Calculations on the (210) surface of ordered CdSe0.75S0.25 [Pmn21] with r2SCAN+rVV10 yield a surface energy of 0.5 J m⁻².
With DFT-r2SCAN, we obtain for the (01-15) surface of Y2Zr2N3 [R-3m] a surface energy of 1.2 J m⁻².
Calculations on Ti2CAs [P63/mmc] with DFT-r2SCAN yield a density of 5.72 g/cm3, an energy above the convex hull of competing phases of 14 meV atom⁻¹, a cohesive energy (E_coh) of 5.97 eV per atom and a D(EF) of 0.64 per eV per atom.
Calculations on HfTe3O8 [Ia-3] with DFT-HSE06 yield a formation enthalpy of -1.6 eV per atom.
With Boltzmann equation in r2SCAN+rVV10, we obtain for ZnGaAsS [R3m] a κL,max/κL,min at room temperature (r2SCAN, BTE) of 1.05, a lattice thermal conductivity along the least conductive direction at room temperature (BTE, r2SCAN) of 21.67 W/m·K, a mean relative phonon linewidth at room temperature (dispersion-corrected r2SCAN) of 1.4 % and an average κL at room temperature (BTE, r2SCAN) of 22.41 W/m·K.
Calculations on the (211) surface of AuCu3-type YIn3 with DFT-r2SCAN yield a workfunction of 3.8 eV.
Calculations on pyrite-type ZnSe2 with Boltzmann equation in r2SCAN yield a relative coherence contribution to the lattice thermal conductivity at room temperature (BTE, r2SCAN) of 21.44 %, a κL,max/κL,min at room temperature (r2SCAN, BTE) of 1.00, a lattice thermal conductivity along the least conductive direction at room temperature (BTE, r2SCAN) of 1.43 W/m·K, a mean relative spectral width of the phonon modes at room temperature from Boltzmann transport theory at the r²SCAN level of 5.67 % and a r2SCAN direction-averaged lattice thermal conductivity κL at room temperature of 1.43 W/m·K.
Calculations on S [C2/c] with HSE06+D3 yield a computed band gap Eg of 2.9 eV. Experimentally, S (Fddd) has a band gap of 2.65 eV (direct).
With Meep, on r2SCAN with the gap of HSE06, we obtain for ZnRuO4 [P2/c] a polarization extinction ratio (PER) of the wire grid at 193 nm of 50.2 dB and a 193 nm transmittance as a wire-grid polarizer of 28 %.
With DFT-r2SCAN, we obtain for CuMoO4-III [P-1] an average volume per atom of 11 Å³/atom. Experimentally, CuMoO4 (P-1) has a volume of 11.13 Å³/atom (diffraction).
With r2SCAN+rVV10, we obtain for the (310) surface of Sc5SiTe4 [I4/m] a workfunction of 3.5 eV.
Calculations on Ca5In2Sb6 [Pbam] with r2SCAN+rVV10 with independent particles and HSE06's gap yield a polarization anisotropy of the absorption onset of 0.15 eV, an ion-clamped dielectric constant within the independent-particle approximation (IPA) of 12.56, a theoretical maximum solar cell efficiency for a film 500 nm thick of 15.9 % and an α(589 nm) of 18.51 per μm.
With DFT-r2SCAN, we obtain for Mg2Sn2AsP3 [C2] an εs of 11.
With Boltzmann equation in r2SCAN+rVV10, we obtain for MgCdTe2 [P-4m2] a relative coherence contribution to the lattice thermal conductivity at room temperature (BTE, r2SCAN) of 0.90 %, a κL,max/κL,min at room temperature (r2SCAN, BTE) of 1.14, a lattice thermal conductivity along the least conductive direction at room temperature (BTE, r2SCAN) of 4.85 W/m·K, a mean relative phonon linewidth at room temperature (dispersion-corrected r2SCAN) of 1.3 % and an average κL at room temperature (BTE, r2SCAN) of 5.29 W/m·K.
Calculations on ordered Cs1.5Na0.5S [P21/m] with r2SCAN+rVV10 yield a bulk modulus B of 21 GPa.
Calculations on Ti6C5 [C2/m] with DFT-r2SCAN yield a density of 4.72 g/cm3, an energy above the convex hull of competing phases of -23 meV atom⁻¹, a cohesive energy (E_coh) of 6.99 eV per atom and a D(EF) of 0.27 per eV per atom.